Simulation summary

Compound, Space group, System, Functional, Remark, Result, lab value
HTT La2NiO4, -, +2% equibiaxial strain in (001), r2SCAN, -, unit cell dimension a 3.962 Å; c-axis lattice parameter 12.30 Å; density 6.889 g cm⁻³; average distance from each atom to its closest neighbor 2.128 Å; min. O–1NN distance 1.981 Å; longest O–X distance (X = first-shell neighbor) 2.291 Å, "unstrained La2NiO4 (Fmmm): density = 7.02 g/cm³ (powder, 298 K, from literature cell parameters, X-ray density); unstrained La2NiO4 (K2MgF4 type, I4/mmm): a = 3.855, c = 12.652 Å"
CaCu2O3, "Pmmn, no. 59", +1.5% strain applied along the [100] axis, LDA, -, DOS near E_F (about ±0.4 eV) 0.289 states/eV per atom, -
Ce2CuAgO2S2, P21/m, -, optPBE-vdW, -, max. atomic spin moment m_s 0.762 Bohr magnetons, -
Nb2O5, "Pmma, no. 51", -, LDA, doubtful: it includes the strain energy of another functional's geometry, ΔH_f -3.01 eV atom⁻¹, Nb2O5 (phase not stated): formation enthalpy = -1940 kJ/mol (298 K)
K2S3, "Cmc2_1, no. 36", +0.8% strain applied along the [100] axis, PBEsol, -, longest K–X distance (X = first-shell neighbor) 3.577 Å; mean strain normal to the load axis -0.233 %, -
Ti2PtNiSi2, "R3m, no. 160", "ε = +2.4% along [11-20], all other strain components zero", LAK, -, calculated minimum direct band gap 1.408 eV, -
Ge4SSe2Te, "P2/m, no. 10", -, r2SCAN, -, average volume per atom 22.7 Å3/atom, -
Sr3RuFe2O9, P-3m1, "+1% biaxial strain in the (11-20) plane, other dimensions held", PBEsol, -, DOS near E_F (about ±0.4 eV) 0.391 states/eV per atom; spin polarisation of the electronic states near the Fermi level 24.55 %; max. atomic spin moment m_s 2.827 Bohr magnetons; energy difference ΔE with respect to the unstrained lattice 2.497 meV/atom; mean in-plane stress σ_∥ (positive = tensile) 3.758 GPa, -
Fe3Ni, "R-3m, no. 166", -, PBEsol+SOC, -, net magnetic moment μ 2.12 μ_B/atom, -
HgPb2Sn2Te5, "R3m, no. 160", -, SevenNet-0 (machine-learned potential), without LO-TO splitting, highest Γ-point phonon frequency 136 1/cm, -
KTlCl4, "I4_1/a, no. 88", +3% equibiaxial strain in (100), HSE06, -, average volume per atom 33.3 Å3/atom, unstrained KTlCl4 (I41/a): volume = 30.33 Å³/atom (diffraction)
D019 V3Sn, P63/mmc, -, HISS, -, average volume per atom 15.1 Å3/atom, volume = 15.99 Å³/atom (diffraction)
Ag2CoGeSe4, "Pmn2_1, no. 31", udud magnetic order, rev-vdW-DF2, -, DOS near E_F (about ±0.4 eV) 0.452 states/eV per atom; max. atomic spin moment m_s 1.929 Bohr magnetons; energy relative to the state initialized with parallel spins -35.18 meV per Co atom, -
CS2, "Pbcn, no. 60", -, r2SCAN, -, calculated band gap 3.39 eV, -
NaScW2O8, "P-3m1, no. 164", -, r2SCAN, -, m_e* 1.16 m_0, -
NiLiAs, "F-43m, no. 216", -, PBEsol, without LO-TO splitting, highest Γ-point phonon frequency 400 1/cm, -
NbMo2Pt2Si6, "Cm, no. 8", -, optB88-vdW, doubtful: it includes the strain energy of another functional's geometry, ΔH_f -0.19 eV atom⁻¹, -
Na3SbTe4, "Cmmm, no. 65", -, HSE06, -, calculated band gap 0.00 eV, -
Li2CaZrAs4, "P4mm, no. 99", +1.5% equibiaxial strain in (110), r2SCAN, -, unit cell dimension a 3.810 Å; c-axis lattice parameter 10.75 Å; density 4.737 g cm⁻³; average distance from each atom to its closest neighbor 2.687 Å; min. Ca–1NN distance 2.994 Å; longest Ca–X distance (X = first-shell neighbor) 3.221 Å, -
Ge2H12Ga2N2, "P2_1/c, no. 14", -, HSE06, -, calculated band gap 4.65 eV, -
Ru2As2TeSe, P-1, at 6 GPa, HSE06, -, calculated band gap 1.66 eV, -
anticotunnite Li2O, -, +3% equibiaxial strain in (100), HSE06, -, longest Li–X distance (X = first-shell neighbor) 2.037 Å; strain along the (100) plane normal -0.828 %, -
TiRhCoTl, I-4m2, -, HSE06, -, DOS near E_F (about ±0.4 eV) 0.288 states/eV per atom; max. atomic spin moment m_s 1.816 Bohr magnetons, -
Cu2SO3, P21/c, -, HSE06, -, threshold energy for strong absorption (10 per micrometer) 3.679 eV; R at 589 nm 13.74 %; index of refraction n for 589 nm light 2.178; 589 nm extinction coefficient 0.000; index of refraction n for 193 nm light 1.940; 193 nm extinction coefficient 0.905, -
MnRhCoSi, F-43m, -2% biaxial strain in the (001) plane, HSE06, -, net magnetic moment μ 1.26 μ_B/atom, -
CoHfF6, "R-3, no. 148", -, WC, doubtful: it includes the strain energy of another functional's geometry, ΔH_f -2.93 eV atom⁻¹, -
LiCd2InSe4, I-42m, -1.5% biaxial strain in the (001) plane, HSE06, -, strain along the (001) plane normal 1.885 %, -
Cu3InSnBi, "R3, no. 146", -, r2SCAN, -, average volume per atom 19.9 Å3/atom, -
monoclinic BaBiO3, "C2/m, no. 12", -3% strain applied along the [001] axis, HSE06, -, average volume per atom 16.3 Å3/atom, unstrained BaBiO3 (C2/m): volume = 16.35 Å³/atom (diffraction)
SiS2, "I4/mcm, no. 140", -, rev-vdW-DF2, -, average volume per atom 25.8 Å3/atom, SiS2 (I-42d): volume = 21.34 Å³/atom (diffraction)
NaLiZnO2, "P3m1, no. 156", -1.2% strain applied along the [0001] axis, r2SCAN, -, m_e* 0.32 m_0, -
PtSSe, "P6_3mc, no. 186", fixed HfSSe cell, rev-vdW-DF2, -, hole eff. mass (directional harmonic avg.) 1.569 m_0; elastic stiffness constant C11 122.8 GPa; elastic stiffness constant C12 32.32 GPa; elastic stiffness constant C13 0.30 GPa; elastic stiffness constant C33 -1.67 GPa, -